compound; space group; case; functional; remark; result; experiment
monoclinic ordered In1.5Al0.5O3; Cm; -; PBE; -; computed direct gap E_g,dir 1.397 eV; -
rhombohedral ordered Ge0.25Si0.75; R3m; -1.5% equibiaxial strain in (0001); PBE; -; out-of-plane strain normal to (0001) 0.615 %; -
orthorhombic ordered W0.75Mo0.25S2; Imm2; uniaxial strain ∥ [100]: -2%; vdW-DF-cx; doubtful; CBM effective mass 0.51 m_e; -
monoclinic PdNi3SiGe3; Pm; [001], [010] shear strain component = +3.38%; PBE; -; near-Fermi-level density of states (DOS, window half-width ≈ 0.2 eV) 0.312 states/eV per atom; -
ordered HfS0.5Se1.5; -; 2D sheet, ε_biax = +6% in plane; HSE06@PBE; -; EA 4.48 eV; -
monoclinic ordered Si0.5Ge0.5; Cm; +0.8% equibiaxial strain in (010); MACE-MPA-0 (machine-learned potential); -; "E_strained − E_unstrained 1.388 meV per atom; mean in-plane stress (negative in compression) 1.265 GPa"; -
orthorhombic Ge3SO6; Cmcm; under 4 GPa; rev-vdW-DF2; -; "a-axis lattice constant 9.753 Å; length of lattice vector b 10.25 Å; unit-cell parameter c 5.448 Å; D_calc 4.217 g cm⁻³; average nearest-neighbor distance 1.754 Å; shortest Ge–neighbor distance in the first coordination shell 1.980 Å"; -
alpha-CsPbBr3; -; -; GW (G0W0 from LDA); -; computed direct gap E_g,dir 2.480 eV; -
TiNbRu4NiAl3; Amm2; -; PET-OMat-S (machine-learned potential); -; atomic volume 14.1 A^3/atom; -
tetragonal ScYAl2O6; I-42m; -; LAK; -; computed direct gap E_g,dir 3.650 eV; -
wurtzite InP; -; [11-20], [1-100] shear strain component = +6.75%; PBE; without LO-TO splitting; maximum zone-center phonon frequency (no LO-TO splitting) 313 cm⁻¹; unstrained InP (zinc blende, F-43m): highest zone-centre phonon 305 cm⁻¹ (single crystal, 300 K, Raman scattering)
tetragonal CoAl3; P4/mmm; +1.6% equibiaxial strain in (001); PBEsol; -; "near-Fermi-level density of states (DOS, window half-width ≈ 0.2 eV) 0.501 states/eV per atom; mean magnitude of the group velocity on the Fermi surface 5.303 10⁵ m/s; E_strained − E_unstrained 4.735 meV per atom; mean in-plane stress (negative in compression) 3.114 GPa"; -
PbSnO2; -; 2D sheet; LDA; -; hole effective mass m_h* harmonically averaged over directions 3.734 m_e; -
orthorhombic HfTaN2; Amm2; +3% strain along the [001] axis, no transverse cell relaxation; PW91; -; near-Fermi-level density of states (DOS, window half-width ≈ 0.4 eV) 0.320 states/eV per atom; -
hexagonal MnBi; P63/mmc; -0.75% equibiaxial strain in (11-20); LDA; doubtful; near-Fermi-level density of states (DOS, window half-width ≈ 0.2 eV) 0.842 states/eV per atom; -
monoclinic VPO5; C2/m; [010], [100] shear strain component = +4.5%; PBEsol; doubtful; CBM effective mass 3.59 m_e; -
trigonal WMo2ReS8; P3m1; +2.25% equibiaxial strain in (0001); PBE; -; "near-Fermi-level density of states (DOS, window half-width ≈ 0.4 eV) 0.261 states/eV per atom; spin polarization around the Fermi energy 19.35 %; max. atomic spin moment m_s 0.427 Bohr magnetons"; -
hexagonal TiNbN2; P-6m2; +3% strain along the [0001] axis, no transverse cell relaxation; PET-OMAD-S (machine-learned potential); -; "E_strained − E_unstrained 14.01 meV per atom; uniaxial stress (tension positive) 15.02 GPa"; -
hexagonal ordered AlSe0.5S0.5; P-6m2; -3.6% equibiaxial strain in (0001); PBE+D3(BJ); -; "a-axis lattice constant 3.506 Å; unit-cell parameter c 16.26 Å; D_calc 3.165 g cm⁻³; average nearest-neighbor distance 2.346 Å; shortest S–neighbor distance in the first coordination shell 2.299 Å; longest S bond length in the first coordination shell 2.299 Å"; -
hexagonal Na3Bi; P63/mmc; -; optB86b-vdW; -; lowest optical phonon frequency at Γ (imaginary shown as negative) 34.20 cm⁻¹; -
trigonal VMoSe3S; P3m1; under 2 GPa; PBE+D3(BJ); -; magnetic moment per atom 0.14 μ_B/atom; -
orthorhombic FeIrP; Amm2; -3% equibiaxial strain in (001); PBE; -; magnetic moment per atom 0.68 μ_B/atom; -
rhombohedral Ta3Ti2C3Si2; R3m; -; PBE; doubtful: it includes the strain energy of another functional's geometry; formation energy from the elements -0.62 eV per atom; -
tetragonal AuBr; P42/ncm; -; LDA; -; "average ε_∞ 6.674; mean long-wavelength refractive index 2.583"; -